trigonal W$_3$VSe$_8$ (#156); PBE+D3(BJ); density of electronic states g(E) within roughly 0.4 eV on either side of the Fermi level 0.182 states/eV per atom; spin polarization near E$_F$ -22.40 %; highest spin moment of any atom 0.812 μ_B
tetragonal ScTiN$_2$ (#123); DFT-PBE; density of electronic states g(E) within roughly 0.4 eV on either side of the Fermi level 0.281 states/eV per atom
AlB2N3 (P3m1), at 2 GPa; rev-vdW-DF2 (remark: doubtful); density of electronic states g(E) within roughly 0.4 eV on either side of the Fermi level 0.287 states/eV per atom
hexagonal Mn$_5$Ge$_3$ (#193); WC; density of electronic states g(E) within roughly 0.4 eV on either side of the Fermi level 0.646 states/eV per atom; spin polarization near E$_F$ -21.06 %; highest spin moment of any atom 3.102 μ_B; vs lab value: ordered moment = 2.82 μB (hexagonal D8_8 (Mn5Si3 type), single crystal, for Mn, 2 K, isothermal dc magnetization)
trigonal LiPdGaF$_6$ (#163), +2% biaxial strain in (0001), no Poisson relaxation; DFT-r2SCAN; density of electronic states g(E) within roughly 0.4 eV on either side of the Fermi level 0.568 states/eV per atom; strain energy per atom 4.385 meV per atom; average in-plane stress (tensile positive) 3.723 GPa
monoclinic Ru$_2$Al$_9$ (#14), at a pressure of 3 GPa; DFT-PBE; density of electronic states g(E) within roughly 0.4 eV on either side of the Fermi level 0.374 states/eV per atom
hexagonal Hf$_5$CoSn$_3$ (#193); DFT-PBEsol; density of electronic states g(E) within roughly 0.4 eV on either side of the Fermi level 0.803 states/eV per atom
monoclinic Mo$_2$SeTe$_3$ (#6); DFT (LDA); density of electronic states g(E) within roughly 0.4 eV on either side of the Fermi level 0.360 states/eV per atom